Formula	Space group	Case	Theory	Result	lab value
CuGa2AsSe2	I-4m2	-	DFT (PBEsol)	ΔH_f -0.4 eV/atom	-
Ga3AlPAs3	R3m	(11-20) plane strained biaxially by -2.4%	PET-OMAD-S (machine-learned potential)	E_strain 11.34 meV/atom; average in-plane stress (σ_xx + σ_yy)/2 (tensile > 0) -3.495 GPa	-
MgBe2N2	P-3m1	-	PET-OMAD-S (machine-learned potential)	G_Hill 175.4 GPa; Young's modulus (Voigt–Reuss–Hill average) 402.5 GPa; elastic modulus C11 449.2 GPa; elastic modulus C12 71.27 GPa; elastic modulus C13 58.80 GPa; elastic modulus C33 437.6 GPa	-
FrBaF3	Pm-3m	-	OFR2	calculated band gap E_g 5.1 eV	-
MgScPdSn	F-43m	-	AM05	DOS within ~0.2 eV of E_F 0.406 states/eV per atom	-
hafnium(IV) nitride	C2/m	under biaxial strain of -2.25% in the (001) plane, other dimensions fixed	LDA (VWN)	calculated band gap E_g 0.7 eV	unstrained Hf3N4 (I-43d): band gap = 1.8 eV (at an unstated temperature, by x-ray absorption and emission)
Sc3In	P63/mmc	in the unit cell of Ti3In	r2SCAN meta-GGA	lowest optical phonon frequency at Γ (imaginary shown as negative) 82.83 cm^-1	-
MgCdSSe	R3m	-0.75% biaxial strain in the (0001) plane	GLLB-SC	calculated direct band gap 2.721 eV	-
Nb2Ga5Pd	C222	-	DFT (PBEsol)	DOS within ~0.4 eV of E_F 0.517 states/eV per atom; G_Hill 69.50 GPa; Young's modulus (Voigt–Reuss–Hill average) 180.3 GPa; highest phonon frequency at q = 0 for the cell used in the calculation 275.4 cm^-1; E_mix (ref. NbPd3 and NbGa3, both I4/mmm) 11.71 meV/atom; Poisson's ratio (Voigt–Reuss–Hill average) 0.297	-
Al3As2Sb	Imm2	+3% biaxial strain in the (010) plane	r2SCAN meta-GGA	average volume per atom 26 Å³ per atom	-
orthorhombic lanthanum scandate	-	-	r2SCAN meta-GGA	average volume per atom 13 Å³ per atom	volume = 13.31 Å³/atom (diffraction)
Hf2MnPd	Fm-3m	-	DFT (PBEsol)	ΔH_f -0.4 eV/atom	-
In2GaN2As	P3m1	-	r2SCAN meta-GGA	crystallographic density D_x 6.271 g cm⁻³; ⟨d_NN⟩ 2.143 Å; lattice parameter along the a axis 3.668 Å; length of lattice vector c 18.28 Å; avg. 1NN shell distance (Ga site) 1.938 Å	-
Ga3Al2BAs6	P3m1	under biaxial strain of +1.6% in the (0001) plane, other dimensions fixed	MS2	E_strain 6.312 meV/atom; average in-plane stress (σ_xx + σ_yy)/2 (tensile > 0) 2.904 GPa	-
CaAlLaAg	P4mm	-	HSE06 hybrid DFT	lowest optical phonon frequency at Γ (imaginary shown as negative) 76.84 cm^-1	-
ScAu	P4/nmm	-	rev-vdW-DF2	calculated band gap E_g 0.0 eV	ScAu (CsCl type, Pm-3m): band gap = 0 eV (a metal, no gap)